First-principles data

1. SiP in R3m, nanosheet, number of layers: 2: HSE12 calculated band-gap energy 1.9 eV [measured: bulk SiP (Cmc21): band gap = 1.71 eV]
2. AlSc₄N₃ in P6₃/mmc, Ga on the Al site, Ga doping level: 25%: HSE D(E) averaged from about 0.4 eV below to about 0.4 eV above EF 0.179 states/eV per atom
3. Ti4CuSi4 in C2/m, neutral Ti interstitial, 27-atom cell: GGA-PBEsol D(E) averaged from about 0.4 eV below to about 0.4 eV above EF 0.522 states/eV per atom
4. ZnBeTe₂ in Pmc2₁, (010) surface, film thickness 7.1 Å: r²SCAN conduction band minimum below the vacuum level 3.0 eV
5. La₂AsTe in P4/mmm: GGA-PBEsol D(E) averaged from about 0.4 eV below to about 0.4 eV above EF 0.467 states/eV per atom
6. Ge₂SnF₈, neutral Sn-on-Ge antisite in a sheet, supercell size: 33 atoms: vdW-DF2 (remark: doubtful) E_vac − E_VBM 7.4 eV
7. CuPtFe in Imm2, (100) surface, film thickness 5.4 Å: HSE magnetic moment 1.2 Bohr magnetons per atom
8. BaPdZnAl in R3m, neutral Pd-on-Al antisite, 32-atom cell, from the pure elements: PET-OMat-S (machine-learned potential) defect formation enthalpy ΔHf -0.1 eV
9. PtFe₃Zr₈ in C222: GGA-PBEsol lattice parameter along the a axis 5.603 angstrom, length of lattice vector b 8.943 angstrom, cell parameter along the c axis 8.870 angstrom, calculated density 8.163 g cm⁻³, average nearest-neighbour interatomic distance 2.669 angstrom, average distance between Fe and its 10 nearest neighbours 2.718 angstrom
10. HgCd₅S₃TeSe₂ in Cm: Stillinger-Weber (force field) bulk elastic modulus 55 GPa
11. Ga₃InP₂As₂ in Pmm2, neutral vacant P site (next to 2 Ga and 2 In), 32-atom supercell, elemental reference states: PET-OMat-S (machine-learned potential) defect formation enthalpy ΔHf 2.4 eV
12. W₅As₄, (110) slab, ~14 Å thick, outermost As replaced by Bi: r²SCAN WF 4.0 eV
13. Pd3S in Cmcm, Te substituting for S, 12.5% Te: r²SCAN D(E) averaged from about 0.4 eV below to about 0.4 eV above EF 0.492 states/eV per atom
14. TlBeCl₃ in C2/m: vdW-DF2 calculated band-gap energy 4.0 eV
15. Zn₂CuRu in P4/mmm, neutral vacant Cu site, supercell size: 32 atoms: r²SCAN D(E) averaged from about 0.4 eV below to about 0.4 eV above EF 0.387 states/eV per atom
16. Sc₅MgSe₆ in C2/m: HSE calculated band-gap energy 0.0 eV
17. In2Al8N8SbAs in P-4: PET-MAD-S 1.6 (machine-learned potential) S-wave velocity of the polycrystalline material 4.170 km/s, Debye characteristic temperature from elastic data 578.2 K
18. PdNiSn4 in P21/c, (010) surface, 3.5 Å film: HSE03 D(E) averaged from about 0.2 eV below to about 0.2 eV above EF 0.607 states/eV per atom
19. CuAgO₂ in P6₃/mmc, neutral vacant O site, 32-atom supercell, elemental reference states: SevenNet-0 (machine-learned potential) defect formation enthalpy ΔHf 0.6 eV
20. AlCu₄Y₂Ge₃ in C222, Sb on the Ge site (5-fold site), 1 in every 9 substituted: GGA-PBEsol energy of substitution 0.3 eV
21. Ga₄CoSc₅ in P4/mmm, (110) surface, film thickness 6.8 Å: GGA-PBEsol calculated band-gap energy 0.0 eV
22. AgPd₂Se₄ in Fd-3m, neutral Ag-on-Se antisite, 56-atom supercell, elemental reference states: GGA-PBEsol defect formation enthalpy ΔHf 1.4 eV
23. VSr₂N₃ in C2/c, (001) surface, film thickness 18.3 Å: DFT-LDA conduction band minimum below the vacuum level 2.7 eV
24. BaSiF6 in Fm-3m, (110) surface, 12.1 Å film: r²SCAN E_vac − E_VBM 7.9 eV